YbIr2 (Fd-3m): calculated and measured properties

Volume. In the lab it is 17.42 Å³/atom (diffraction). Calculations give 17.85 Å³/atom with SevenNet-l3i5 (machine-learned potential), 17.57 Å³/atom with r²SCAN, 16.52 Å³/atom with SCAN, 17.7 Å³/atom with r2SCAN-L and 17.94 Å³/atom with PBE.

Lattice constant a. Measurements give 7.477 Å (MgCu2 type (C15)). Calculations give 7.471 Å with r²SCAN.